First-principles data

crystal; symmetry; system; experiment; functional; result
RbCsH2S2; Pm, #6; +1.5% equibiaxial strain in (100); -; DFT (r2SCAN); softest optical mode frequency at q = 0 (negative if unstable) 30.80 cm⁻¹
RhVSb; F-43m, #216; -; -; hybrid DFT (HSE06); average volume per atom 18.7 Å3/atom
potassium tantalate (KTaO3); Pm-3m, #221; +1.5% axial strain along [110] at fixed cross-section; unstrained KTaO3 (Pm-3m): smallest direct gap 4.35 eV (single crystal, spectroscopic ellipsometry); MGGAC; theoretical direct gap Eg,dir 3.301 eV
CdCaO2; P3_121, #152; -; -; DFT (PBEsol); static dielectric constant κ 14.5